DFT results

Crystal & Space group & System & Theory & Result & observed \\
\hline
NbAlCo4 & F-43m & - & PET-OMat-S (machine-learned potential) & formation energy -0.24 eV per atom & - \\
CSi & Cm, monoclinic & at 3 gigapascals & PET-OMAD-S (machine-learned potential) & average volume per atom 10.3 Å³/atom & CSi (R3m) at ambient pressure: volume 10.35 Å³/atom (diffraction) \\
AuH2Li & R-3m, rhombohedral & +1.5% strain applied along the [0001] axis & WC & strain energy E_s 0.569 meV atom⁻¹; uniaxial stress (tension positive) 1.344 GPa & - \\
HgSeTe2Zn2 & Imm2, orthorhombic & +1% strain applied along the [010] axis & Stillinger-Weber (force field) & average volume per atom 28.2 Å³/atom & - \\
Ge2O8SnTi & Imm2, orthorhombic & - & r2SCAN & density ρ 5.914 g/cc; mean nearest-neighbor separation 1.900 Å; lattice constant a 6.401 Å; b lattice parameter 6.451 Å; lattice parameter c 5.981 Å; average distance from the Ti site to its 6 nearest neighbors 1.959 Å & - \\
Cs2PbCl2At2 & I4/mmm & - & HSE06 & calculated band-gap energy 3.11 eV & - \\
AlCd3InS6 & R3m, rhombohedral & - & HSE06+D3(BJ) & formation energy -0.80 eV per atom & - \\
GaMnSi & I4/mmm, tetragonal & +2% biaxial strain parallel to (001) & HSE06 & calculated band-gap energy 0.00 eV & - \\